At the mBJ level, GaAlNP (No. 26) (at 6 GPa) shows a computed band gap of 1.2 eV.
According to HSE06+D3, CBrN (No. 59) (at 2 GPa) has a computed band gap of 6.2 eV.
According to HISS, Sn3GeSi6 (R3m) has a computed band gap of 0.6 eV.
According to GW (G₀W₀@r2SCAN), Ga2Al3N5 (R3m) (-1.2% biaxial strain in the (0001) plane) has a computed band gap of 4.3 eV. When Ga2Al3N5 (alloy, P63mc) is measured, the band gap is 5.0 eV (film, 10 K, band-edge photoluminescence peak).
At the HISS level, Ta3Ni2 (No. 139) shows a computed band gap of 0.0 eV.
According to HSE, In2Ga2AlAs5 (No. 44) (on the lattice of In2Ga2AlSb5) has a computed band gap of 0.0 eV.
At the HSE level, TiSi3C4 (No. 25) (+0.5% biaxial strain in the (001) plane) shows a computed band gap of 2.2 eV.
At the HISS level, Ta3Ru (No. 225) shows a computed band gap of 0.0 eV.
At the r²SCAN level, RhPt5 (No. 65) (+1.5% biaxial strain in the (010) plane) shows a computed band gap of 0.0 eV.
At the LDA level, ZrPt2Ge3 (No. 6) shows a computed band gap of 0.0 eV.
At the HSE12s level, α-VIr (+2.4% uniaxial strain along [010]) shows a computed band gap of 0.0 eV.
According to HSE, Ga2AlBP4 (No. 160) (-0.75% biaxial strain in the (11-20) plane) has a computed band gap of 1.6 eV.
According to HSE, YHgO6I (P312) has a computed band gap of 3.0 eV.
According to r2SCAN-L, MnFeSe2 (No. 115) has a computed band gap of 0.0 eV.
According to TASK, Ba4CaTe5 (I4/mmm) has a computed band gap of 2.9 eV.
At the revM11 level, LaIn3Cu4O8 (No. 166) shows a computed band gap of 8.1 eV.